First-principles data

crystal	space group	case	observed	functional	remark	result
trigonal ScAlN2	P-3m1, #164	-	-	PBE0	-	calculated largest E_g near the Fermi energy 2.045 eV; calculated HOMO-LUMO energy gap ΔE_HL 2.045 eV
rhombohedral GaAlO3	R32, #155	neutral O vacancy defect (site 2 of 2), 40 atoms per supercell	GaAlO3 (alloy, R-3c): band gap = 6.45 eV (film, XPS energy-loss onset)	PBEsol	-	calculated largest E_g near the Fermi energy 2.451 eV; calculated HOMO-LUMO energy gap ΔE_HL 2.451 eV
trigonal WMoS4	P-3m1, #164	-	WMoS4 (alloy, P63/mmc): band gap = 1.4 eV (photoluminescence at ambient conditions)	HSE06	-	calculated largest E_g near the Fermi energy 1.286 eV; calculated HOMO-LUMO energy gap ΔE_HL 1.286 eV
rhombohedral W2S3Se	R3m, #160	Cl replacing S (site 1 of 3), 1 out of 12	-	LDA	-	calculated largest E_g near the Fermi energy 0.513 eV; calculated HOMO-LUMO energy gap ΔE_HL 0.000 eV
orthorhombic GeSiO4	C2221, #20	-	-	PBE+D3(BJ)	-	calculated largest E_g near the Fermi energy 4.090 eV; calculated HOMO-LUMO energy gap ΔE_HL 4.090 eV
monoclinic NaLi2F3	P21/m, #11	Pb replacing Na, 1 out of 4	-	PBEsol	-	calculated largest E_g near the Fermi energy 4.360 eV; calculated HOMO-LUMO energy gap ΔE_HL 0.000 eV
tetragonal MgHg4S5	I-4m2, #119	-	-	HSE06	-	calculated largest E_g near the Fermi energy 1.019 eV; calculated HOMO-LUMO energy gap ΔE_HL 1.019 eV
tetragonal SnGeSe4	I-4, #82	Ga replacing Sn, +1.5% biaxial strain in the (001) plane, 1/5 doping	-	HSE06	-	calculated largest E_g near the Fermi energy 2.020 eV; calculated HOMO-LUMO energy gap ΔE_HL 0.176 eV; net spin magnetic moment per cell 1 μB; maximum local spin moment 0.069 μB
4H-tin disulfide	P63mc, #186	N replacing S (site 1 of 2), 1 out of 16	undoped SnS2 (4-layer polytype, P63mc): band gap = 2.22 eV (optical absorption)	HSE06	doubtful	calculated largest E_g near the Fermi energy 1.536 eV
Cd7ZnSe8	P3m1	Al substituting for Cd (site 5 of 7), 1 in 21	-	PBEsol	-	calculated largest E_g near the Fermi energy 0.323 eV; calculated HOMO-LUMO energy gap ΔE_HL 0.000 eV
trigonal MgBe2As2	P-3m1, #164	-	-	HSE06@PBE	-	calculated largest E_g near the Fermi energy 0.972 eV; calculated HOMO-LUMO energy gap ΔE_HL 0.972 eV
rhombohedral Cd3ZnSeTe3	R3m, #160	-	-	PBEsol	-	calculated largest E_g near the Fermi energy 0.376 eV; calculated HOMO-LUMO energy gap ΔE_HL 0.376 eV
rhombohedral Ca2NBr (calcium nitride bromide)	R-3m, #166	neutral N vacancy defect, +2.25% biaxial strain in the (0001) plane of the ordered structure, 28-atom supercell	-	LDA	-	calculated largest E_g near the Fermi energy 0.949 eV; calculated HOMO-LUMO energy gap ΔE_HL 0.000 eV
trigonal Pb2CdS2Se	P-3m1, #164	neutral Se vacancy defect, 24 atoms per supercell	-	PBEsol	-	calculated largest E_g near the Fermi energy 0.380 eV; calculated HOMO-LUMO energy gap ΔE_HL 0.380 eV
SbSeI	Pnma	-	band gap = 1.61 eV (SbSI type)	r2SCAN+rVV10	-	calculated largest E_g near the Fermi energy 1.596 eV; calculated HOMO-LUMO energy gap ΔE_HL 1.596 eV
Cd6TeS3Se2	Cm	-	-	r2SCAN	-	calculated largest E_g near the Fermi energy 0.945 eV; calculated HOMO-LUMO energy gap ΔE_HL 0.945 eV
α-cesium chloride	-	Ba replacing Cs, dopant: Ba, 6.25%	undoped CsCl (Pm-3m): band gap = 8.3 eV	PBE	doubtful: the moment doesn't fit the electron count, so bands are partly filled on this k-mesh	calculated largest E_g near the Fermi energy 4.973 eV; calculated HOMO-LUMO energy gap ΔE_HL 0.000 eV
NaBH8O7	P-1	-	-	HSE06@PBE	-	calculated largest E_g near the Fermi energy 6.307 eV; calculated HOMO-LUMO energy gap ΔE_HL 6.307 eV
orthorhombic SnGe2SiO8	Imm2, #44	Sb replacing Ge (site 1 of 2), 1 out of 6	-	PBEsol	-	calculated largest E_g near the Fermi energy 1.087 eV; calculated HOMO-LUMO energy gap ΔE_HL 0.000 eV
Mg3Zn2O5	Immm	In substituting for Zn, 1 in 10	-	PBEsol+D3	-	calculated largest E_g near the Fermi energy 2.220 eV; calculated HOMO-LUMO energy gap ΔE_HL 0.000 eV
monoclinic GeSi2	Cm, #8	P replacing Si (site 5 of 8), dopant: P, 3.12%	-	PBEsol	-	calculated largest E_g near the Fermi energy 0.338 eV; calculated HOMO-LUMO energy gap ΔE_HL 0.000 eV
1T-tin diselenide	-	-	band gap = 1.2 eV (300 K, optical absorption)	r2SCAN+rVV10	-	calculated largest E_g near the Fermi energy 0.899 eV; calculated HOMO-LUMO energy gap ΔE_HL 0.899 eV
rhombohedral Ga2TeSe	R3m, #160	Cl replacing Se, (0001) biaxial strain ε_∥ = -1% (ordered-cell indexing), 14.3% Cl	GaTe0.5Se0.5 (alloy, monoclinic, C2/m): band gap = 1.8 eV (nanostructure, photoluminescence)	PBEsol+D3	-	calculated largest E_g near the Fermi energy 0.440 eV; calculated HOMO-LUMO energy gap ΔE_HL 0.000 eV
Ge3N4	P31c	Al substituting for Ge (site 2 of 2), 1 in 12	-	LDA	doubtful: the moment doesn't fit the electron count, so bands are partly filled on this k-mesh	calculated largest E_g near the Fermi energy 2.549 eV; calculated HOMO-LUMO energy gap ΔE_HL 0.000 eV